Computed values

- rhombohedral Sn2AsBr (space group R-3m, rhombohedral): r²SCAN+rVV10 atomic volume 28.3 Å³/atom
- AgInSn$_2$S$_4$ (space group C2/m, #12): hybrid DFT (HSE06) calculated lowest direct bandgap 1.49 eV
- NaSbTe2 (space group Fdd2): hybrid DFT (HSE06) net magnetic moment μ 0.00 μB/atom
- RbSn$_2$Sb$_2$ (space group R-3m, #166): r²SCAN+rVV10 calculated band gap 0.00 eV
- Lu$_2$BC$_2$ (space group I4/mmm, #139), wavelength: 633, thickness: 10: PBE, for the best-conducting or the mean polarisation energy of the lowest-lying plasmon mode for the most conducting or the mean polarization 16.88 eV
- lenaite (silver iron sulfide): DFT (r2SCAN) net magnetic moment μ 0.00 μB/atom
- CaGaN (space group P4/nmm, #129): phonons alone in PBEsol, at 300 K electron mean free path λ (300 K) 18.3 nm
- Ce$_3$GeO$_8$ (space group I-42m, #121): DFT (r2SCAN) net magnetic moment μ 0.00 μB/atom
- LiPt2Be (space group P4/mmm): phonons alone in r²SCAN, at 300 K electron MFP at 300 K from r²SCAN 34.5 nm
- ThCoGa (space group P-62m): DFT (r2SCAN) atomic volume 18.5 Å³/atom
- NiCuSn$_2$ (space group Pmma, #51): DFT (r2SCAN) formation enthalpy -0.10 eV/atom
- rock-salt ZnO (space group Fm-3m): r²SCAN, quasi-harmonic to first order direction-averaged linear expansion coefficient α$_L$(300 K) computed with the r2SCAN functional 13.9 10⁻⁶/K, r2SCAN average linear TEC in the range 300–1000 K 15.3 10⁻⁶/K, mode-averaged Grüneisen parameter at 300 K calculated with the r²SCAN functional 2.15, (∂P/∂T)_V at 300 K (r2SCAN) 7.81 MPa/K; vs lab value: ZnO (Fm-3m): linear thermal expansion coefficient 15.9 10⁻⁶/K (nanostructure, 298 K, X-ray powder diffraction); ZnO (zincite, P63mc): Grüneisen parameter 0.814 (298 K)
- beta-Ga2Se3 (space group Cc): r²SCAN+rVV10 atomic volume 24.6 Å³/atom; vs lab value: volume 24.56 Å³/atom (diffraction)
- Ca$_3$PN (space group Pm-3m, #221): hybrid DFT (HSE06) assured HSE06 electron DOS effective mass 0.64 mₑ, hole Fermi surface complexity factor (HSE06) 1.7, HSE06 density-of-states hole mass m$_{dh}$ 0.64 mₑ, smallest eigenvalue of the HSE06 hole effective mass tensor 0.45 mₑ, m$_h$* in the heaviest direction (HSE06) 0.45 mₑ, smallest HSE06-calculated vertical energy distance from the hole band to the next band near the VB edge 0.00 eV
- TmCo3B2 (space group P6/mmm): r²SCAN, Reuss's bound at 300 K bulk modulus (Reuss bound) at 300 K calculated with r²SCAN 206.9 GPa
- Cs2Ni3S4 (space group Fmmm): r²SCAN+rVV10 with independent particles and HSE06's gap, where absorption reaches 1 per μm (remark: by direct transitions alone, 0.41 eV above the indirect gap) absorption onset (α = 1 μm⁻¹) 2.82 eV
- CaCuZn (space group Pnma, #62), wavelength: 555, thickness: 10: PBEsol, from the optical spectrum free-carrier plasma energy 4.97 eV
- Zr$_2$PN (space group P6$_3$/mmc, #194): r²SCAN+rVV10 net magnetic moment μ 0.00 μB/atom
- Rb2AuBi (space group Cmcm): r²SCAN+rVV10 calculated band gap 1.26 eV
- KGe (space group Cmcm): DFT (r2SCAN) atomic volume 33.1 Å³/atom; vs lab value: KGe (P-43n): volume 32.65 Å³/atom (296 K, diffraction)
- Cu$_3$AuI$_4$ (space group P-43m, #215): hybrid DFT (HSE06) calculated lowest direct bandgap 2.01 eV
- KTh$_2$V$_3$O$_{12}$ (space group C2/c, #15): DFT (r2SCAN) calculated band gap 3.73 eV
- ordered TaNiGe$_{0.125}$Si$_{0.875}$ (space group Pm, #6): DFT (r2SCAN) bulk modulus B 229 GPa
- LiMg$_2$Ag (space group P4/mmm, #123): DFT (r2SCAN) atomic volume 18.9 Å³/atom